Calculated properties

1. CoIrNi2Si4 [No. 25]: OFR2 computed band gap 0.00 eV
2. paraguanajuatite (Bi2Se3), uniaxial [11-20] strain of +1%, laterally clamped: HSE06+D3 computed band gap 0.92 eV [experiment: unstrained Bi2Se3 (rhombohedral alpha, R-3m): band gap 0.35 eV]